According to rVV10, SnTaS3Se (space group P3m1) has a bulk modulus of 41 GPa. According to DFT (PBEsol), ZrAl2Si2 (space group P-3m1) has an elastic constant C33 of 162.0 GPa, an elastic constant C44 of 66.25 GPa, a Drude plasma energy (mean over directions) of 2.986 eV, a Drude plasma energy (in the basal plane) of 3.495 eV, a Drude plasma energy (along c) of 1.520 eV and a resistivity times mean free path, ρλ (mean over directions) of 32.44 10⁻¹⁶ Ω m². At the OFR2 level, Sr2Cu2GeSi (space group P4mm) shows a density of states within about 0.2 eV of the Fermi level of 0.491 states/eV per atom. At the hybrid DFT (HSE06) level, K4ZnSb2 (space group R-3m) (remark: without LO-TO splitting) shows a highest zone-center phonon of 278 cm-1. At the DFT (r2SCAN) level, BSi2As (space group I-42d) (-1.5% biaxial strain in the (001) plane) shows a lowest optical phonon at the zone centre (negative if imaginary) of 158.4 cm⁻¹. At the DFT (r2SCAN) level, Ti3Cu4 (space group I4/mmm) shows a formation energy of -0.15 eV/atom. In experiments on Ti3Cu4 (I4/mmm), the formation enthalpy is -68 kJ/mol (calorimetry). According to PET-OMat-S (machine-learned potential), Mg2SiGeBi4 (space group I-4) has a shear modulus (Hill average) of 9.62 GPa, a Young's modulus (Hill average) of 26.24 GPa, an elastic constant C11 of 38.67 GPa, an elastic constant C12 of 28.16 GPa, an elastic constant C13 of 29.24 GPa and an elastic constant C33 of 39.64 GPa. At the DFT (r2SCAN) level, CoNi3 (space group R-3m) (+2.4% biaxial strain in the (0001) plane, other dimensions held) shows a lowest optical phonon at the zone centre (negative if imaginary) of 100.3 cm⁻¹. At the DFT (LDA) level, NaInHfF6 (space group P312) (remark: doubtful: it relaxed to a cell whose proportions differ from the given one's by over 8%) shows an electron effective mass of 0.69 m_e. According to DFT (PBEsol), Na2ScInBr6 (space group R3) has a bulk modulus of 18 GPa. At the DFT (r2SCAN) level, SrGdO4 (space group Cm) (remark: doubtful: the cells may be in different spin or electronic states, so their differences needn't come from the stated change) shows a lowest optical phonon at the zone centre (negative if imaginary) of 99.90 cm⁻¹. At the DFT (PBEsol) level, Ni2AuAl (space group P4/mmm) shows a bulk modulus of 193 GPa. At the PET-OMAD-S (machine-learned potential) level, Hf3NbCN3 (space group Pm-3m) shows a longitudinal speed of sound in a polycrystal of 6.159 km/s, a transverse speed of sound in a polycrystal of 3.553 km/s and an elastic Debye temperature of 522.3 K. At the PBEsol+SOC level, MnGaSi (space group I4/mmm) shows a calculated band gap of 0.00 eV. According to DFT (LDA), CdZnPb2Sb4 (space group I-4) has a density of states within about 0.2 eV of the Fermi level of 0.092 states/eV per atom. At the hybrid DFT (HSE06) level, V2Sn (space group I4/mmm) (at 9 GPa) shows a calculated band gap of 0.00 eV. According to hybrid DFT (HSE06), TaPt (space group Cmcm) (-3% biaxial strain in the (010) plane) has a density of states within about 0.2 eV of the Fermi level of 0.632 states/eV per atom, a mean Fermi velocity of 4.549 10⁵ m/s and a mean in-plane stress, positive in tension of -12.29 GPa. According to HISS, Y2AgGa (space group P4/mmm) has a calculated band gap of 0.00 eV. At the PBEsol on HSE06 bands + spin-orbit coupling level, LiZrPtGa (space group F-43m) (+1.5% biaxial strain in the (001) plane) shows an electron mobility at 300 K (mean over directions) of 20.44 cm²/(V s), an electron mobility at 300 K (in the strained plane, on average) of 20.40 cm²/(V s) and an electron mobility at 300 K (normal to the strained plane) of 20.54 cm²/(V s). At the DFT (PBEsol) level, ScAlN2 (space group C2/m) shows a bulk modulus of 184 GPa. At the DFT (LDA) level, BeCuAlSe3 (space group Cm) (remark: doubtful) shows a hole mass (harmonic mean over directions) of 0.869 m_e. According to DFT (PBEsol), GaAl2PSb2 (space group P3m1) (remark: without LO-TO splitting) has a highest zone-center phonon of 410 cm-1. At the DFT (r2SCAN) level, ScBiSbInO6 (space group R3) (at 8 GPa) shows a calculated band gap of 2.96 eV. According to DFT (r2SCAN), La6As2SbBi3 (space group C2/m) has a density of states within about 0.4 eV of the Fermi level of 0.139 states/eV per atom. According to PET-OMat-S (machine-learned potential), Ta3NbW2Ag2 (space group Pmm2) has a formation energy of 0.18 eV/atom. According to DFT (PBEsol), La6AsP3Se2 (space group C2) has a formation energy of -1.78 eV/atom. At the Stillinger-Weber (force field) level, Cd4ZnS5 (space group I-4m2) shows a volume of 23.7 Å³/atom. At the vdW-DF-cx level, wurtzite-derived Zn3MoN4 shows a volume of 12.2 Å³/atom. Experiment gives it a volume of 12.33 Å³/atom (295 K, diffraction). At the DFT (r2SCAN) level, MgSc2Pd3 (space group P4/mmm) shows a resistivity from phonons at 300 K (in the basal plane) of 11.87 μΩ cm, a resistivity from phonons at 300 K (along c) of 9.991 μΩ cm, an electron-phonon coupling constant λ of 0.292 and an electrons' mean free path at 300 K of 9.259 nm. At the PBEsol+DMFT level, Na2LiRhH6 (space group P-3m1) shows a largest lasting moment of a d shell in the paramagnet of 0.021 μB and a largest instantaneous moment of a d shell of 1.038 μB. At the MACE-MPA-0 (machine-learned potential) level, Hf4AsC2S (space group P-6m2) shows a shear modulus (Hill average) of 101.4 GPa, a Young's modulus (Hill average) of 254.2 GPa, an elastic constant C11 of 304.1 GPa, an elastic constant C12 of 103.9 GPa, an elastic constant C13 of 114.1 GPa and an elastic constant C33 of 275.3 GPa. According to PET-MAD-S 1.6 (machine-learned potential), Pd5Al (space group C2/m) has a shear modulus (Hill average) of 43.55 GPa, a Young's modulus (Hill average) of 120.3 GPa, a Poisson's ratio (Hill average) of 0.381, a longitudinal speed of sound in a polycrystal of 4.628 km/s, a transverse speed of sound in a polycrystal of 2.030 km/s and an elastic Debye temperature of 278.9 K.